Calculated properties

| compound | space group | case | method | mean atomic volume [A^3/atom] | measured |
|---|---|---|---|---|---|
| AuAg7InGa | Pm, no. 6 | - | vdW-DF-C09 | 17.3 | - |
| carbon dioxide | P6_422, no. 181 | - | DFT (PBEsol) | 8.1 | CO2 (Pa-3): volume = 14.82 Å³/atom (150 K, diffraction) |
| ZrTiC2 | P4/mmm, no. 123 | - | DFT (r2SCAN) | 11.7 | - |
| Al2PAs | P3m1, no. 156 | -2% [0001] uniaxial strain | DFT (PBEsol) | 21.4 | - |
| Ag5CuSn2 | Pm, no. 6 | - | DFT (PBEsol) | 17.5 | - |
| HfZrC2 | R-3m, no. 166 | - | MACE-MPA-0 (machine-learned potential) | 12.9 | - |
| NaLiI6O16 | P-4, no. 81 | under an applied pressure of 5 GPa | PET-OMat-S (machine-learned potential) | 13.8 | - |
| NiAl2 | C2/m | -2.25% biaxial strain in the (001) plane | DFT (PBEsol) | 12.9 | - |